Nb$_{4}$V$_{2}$Si$_{5}$ (Ibam, orthorhombic) by DFT (PBE) -> lattice constant a 7.887 Å, lattice constant b 16.49 Å, lattice constant c 5.022 Å
CsLaZr2O6 (Amm2), -1% uniaxial strain along [010] by DFT (PBE) -> lattice constant a 8.424 Å, lattice constant b 5.882 Å, lattice constant c 6.013 Å, density 6.134 g/cm³, mean distance to the nearest neighbour 2.210 Å, shortest distance from Cs to its first shell of neighbours 2.941 Å
InGaP2 (P3m1), +0.8% biaxial strain in the (0001) plane by DFT (PBE) -> volume 23.9 Å³ per atom
HfWO$_{5}$ (Pmn2$_{1}$, orthorhombic) by r2SCAN meta-GGA -> theoretical band gap 1.21 eV
Mn$_{2}$PtNi$_{5}$ (Cmmm, orthorhombic), uniaxially strained by +2% along [100] by DFT (PBEsol) -> net magnetic moment 1.16 μB per atom
RbBr (P6$_{3}$/mmc, hexagonal) by DFT (PBEsol) -> volume 49.8 Å³ per atom [lab value: RbBr (Fm-3m): volume = 40.65 Å³/atom (diffraction)]
YScBN3 (Imm2) by WC (remark: doubtful: it includes the strain energy of another functional's geometry) -> formation energy -1.19 eV per atom
AuCuPdSn (P3m1, trigonal) by SevenNet-l3i5 (machine-learned potential) (remark: without LO-TO splitting) -> highest zone-center phonon frequency 225 cm⁻¹